Computed values

SnAgGe2Te4 (P2/m, #10) by GGA-PBEsol -> ΔEf -0.11 eV atom⁻¹
TaOBr2I (C2/m) by r²SCAN+D3(BJ) (remark: doubtful: it includes the strain energy of another functional's geometry) -> ΔEf -1.71 eV atom⁻¹
ordered Hf0.5Ti0.5ZrNiSi3 (Cm, #8) by SevenNet-l3i5 (machine-learned potential) -> ΔEf -0.54 eV atom⁻¹
Ni3Hf5 (P4/mmm, #123) by BEEF-vdW -> ΔEf -0.34 eV atom⁻¹
GaCoMn (I4mm, #107) by HSE06 (remark: doubtful) -> ΔEf -0.29 eV atom⁻¹
CdTi2Br4 (C2/m, #12) by LDA (remark: doubtful: it includes the strain energy of another functional's geometry) -> ΔEf -1.16 eV atom⁻¹
ordered Hg0.8Zn0.2Se0.2Te0.8 (R3m, #160) by GGA-PBEsol -> ΔEf -0.19 eV atom⁻¹
GaSr3 (P4/mmm, #123) by MS-B86bl -> ΔEf -0.16 eV atom⁻¹
TlPbI3 (Pnma) by r²SCAN -> ΔEf -0.91 eV atom⁻¹
ordered In0.5Al1.5AsBi (P3m1, #156) by revTPSS (remark: doubtful: it includes the strain energy of another functional's geometry) -> ΔEf -0.01 eV atom⁻¹
WOBr4 (I4) by rev-vdW-DF2 -> ΔEf -1.16 eV atom⁻¹; vs lab value: formation enthalpy -130.1 kcal/mol, or -0.9403 eV/atom (298 K)
Ga2Ir2Fe2TaZr (P-4m2, #115) by MACE-MPA-0 (machine-learned potential) -> ΔEf -0.45 eV atom⁻¹
Pt7Zr4Ge6 (Im-3m, #229) by AM05 (remark: doubtful: it includes the strain energy of another functional's geometry) -> ΔEf -0.76 eV atom⁻¹
AlAg2Ti (P4/mmm, #123) by r²SCAN -> ΔEf -0.03 eV atom⁻¹
WLuBa2O6 (Fm-3m, #225) by GGA-PBEsol -> ΔEf -2.99 eV atom⁻¹
Ca3N2 (P63/mmc) by HSE06 -> ΔEf -0.69 eV atom⁻¹; vs lab value: Ca3N2 (Ia-3): formation enthalpy -431 kJ/mol (298 K, Barin thermochemical tables)